Simulation summary

formula & space group & system & lab value & method & result \\
\hline
BaMnSiO$_4$ & P6$_3$ & - & - & GGA-PBE & maximum on-site magnetic moment 3.81 μ_B; magnetic polarization J 0.00 T; energy gain of the FM state over the most stable alternative spin configuration -9 meV per magnetic atom \\
ZrVW & Amm2 & - & - & GGA-PBE & enthalpy of formation -0.07 eV atom⁻¹ \\
ordered Hg$_{0.5}$Zn$_{0.5}$Po & I$\bar{4}$2d & - & - & r²SCAN+rVV10 & mean atomic volume 34.3 Å³ per atom \\
U$_2$Co$_5$B$_4$ & Fmmm & compare: mixture & - & GGA-PBE & V$_{atom}$ (PBE) 11.10 Å³ per atom; formation energy (DFT-PBE) -0.393 eV atom⁻¹; maximum atomic magnetic moment (PBE) 0.96 μ_B \\
Ba$_2$SrWO$_6$ & P2$_1$/c & - & - & r²SCAN & computed energy gap 3.38 eV \\
La$_2$(CN$_2$)$_3$ & C2/m & - & - & r²SCAN & magnetic moment per atom 0.00 μ_B/atom \\
TlNb6S8 & P-6 & - & - & r²SCAN & magnetic moment per atom 0.00 μ_B/atom \\
Na2TiS3 & C2/m & - & - & r²SCAN+rVV10 & decomposition energy for release of solid S 1.31 eV per S atom; first-stage gravimetric sulfur release capacity 5.6 % \\
ReF$_4$ & Cmce & - & - & r²SCAN & mean atomic volume 13.0 Å³ per atom \\
CaGd$_2$H$_6$ & I4/mmm & - & - & r²SCAN & enthalpy of formation -0.70 eV atom⁻¹ \\
EuMg$_2$Sb$_2$ & P$\bar{3}$m1 & - & volume = 29.49 Å³/atom (diffraction) & r²SCAN+rVV10 & mean atomic volume 29.1 Å³ per atom \\
WOCl$_3$ & P4$_2$nm & - & WOCl3 (phase not stated): formation enthalpy = -694.1 kJ/mol, or -1.439 eV/atom (single crystal) & r²SCAN+rVV10 & enthalpy of formation -1.49 eV atom⁻¹ \\
Ac$_2$Mg$_3$P$_4$ & P$\bar{6}$m2 & - & - & r²SCANh & magnetic moment per atom 0.00 μ_B/atom \\
cubic BaFeO$_3$ & - & - & bulk modulus = 120 GPa (powder X-ray diffraction in a diamond-anvil cell to 50 GPa) & r²SCAN+U & incompressibility 150 GPa \\
Sr$_3$Co$_2$O$_6$ & C2/m & - & - & r²SCAN+U & ρ 5.29 g/cm3; formation energy with respect to competing phases 4 meV atom⁻¹ \\
CoRhIr$_2$ & P4/mmm & - & - & r²SCAN & ρ 17.08 g/cm3; cohesive energy 6.08 eV atom⁻¹; total DOS at the Fermi energy 0.906 per eV per atom \\